We ran hybrid DFT (HSE06) on CdBH5 (C2/c) (-1% biaxial strain in the (001) plane) and found that its calculated band gap is 3.5 eV.
We ran r2SCAN+rVV10 on NbMo2PtTe8 (P2/m) and found that its calculated band gap is 0.0 eV.
We ran hybrid DFT (HSE06) on Ga2SnGeSb2Te8 (Pm) and found that its calculated band gap is 0.0 eV.
We ran evGW0@PBEsol on Ca2ZrTiO6 (P4/mmm) and found that its calculated band gap is 4.0 eV.
We ran PBE0 on SiC (I-4) and found that its calculated band gap is 2.4 eV. Experimentally, SiC (phase not stated) has a band gap of 3.0 eV (indirect, at low temperature).
We ran hybrid DFT (HSE06) on SrMoO4 (I4/mcm) and found that its calculated band gap is 4.2 eV.
When PtPd2Al (P4/mmm) (lattice parameters set to PtPd2In values) is calculated with DFT (LDA), the calculated band gap is 0.0 eV.
When Cs3BiAs6Se12 (P-3) is calculated with hybrid DFT (HSE06), the calculated band gap is 2.3 eV.
We ran PBE0 on Sc4N2Se3 (C2/m) and found that its calculated band gap is 3.0 eV.
When Cd2Zn2SeTe3 (Fmm2) is calculated with hybrid DFT (HSE06), the calculated band gap is 1.6 eV.
When CrCo4Ga3 (P4/mmm) (at p = 16 GPa) is calculated with HISS, the calculated band gap is 0.0 eV.
When WOBr4 (I4) is calculated with B3PW91, the calculated band gap is 2.1 eV.
When LuCo2Ga2 (I4/mmm) is calculated with hybrid DFT (HSE06), the calculated band gap is 0.0 eV.
We ran DFT (PBEsol) on wurtzite CdS (P6_3mc) (hexagonal wurtzite as starting point) and found that its calculated band gap is 1.1 eV. In experiments on CdS (P63mc), the band gap is 2.5 eV.
When Mg2GeTe4 (I-42m) (lattice parameters set to Mg2SiTe4 values) is calculated with revTPSS, the calculated band gap is 1.0 eV.
When cubic K2TeBr6 (-2% uniaxial deformation along [001]) is calculated with GW (G₀W₀@r2SCAN), the calculated band gap is 3.4 eV. As measured, unstrained K2TeBr6 (P21/c) has an optical gap of 2.17 eV (optical).
When Mn3WO6 (R-3) (-0.5% uniaxial deformation along [11-20]) is calculated with rSCAN (remark: not the ground state), the calculated band gap is 1.0 eV.
When WPd7 (Fm-3m) is calculated with PBEsol+DMFT, the calculated band gap is 0.0 eV.
When AuCd2AlTe4 (I-42m) is calculated with PBE0, the calculated band gap is 1.9 eV.
We ran r2SCAN50 on MoTlOCl4 (C2) (+3% axial strain along [001] at fixed cross-section) and found that its calculated band gap is 4.7 eV.
When RbKSc2Sb2O (I4mm) is calculated with hybrid DFT (HSE06), the calculated band gap is 0.5 eV.
When Mg2Zn2S2TeSe (Pm) (on the lattice of Mg2Cd2S2TeSe) is calculated with DFT (PBEsol), the calculated band gap is 0.8 eV.
When ZrHf4Co (P4/mmm) is calculated with LDA (VWN), the calculated band gap is 0.0 eV.
When FeNiZn4Cd2 (P4/mmm) is calculated with DFT (PBEsol), the calculated band gap is 0.0 eV.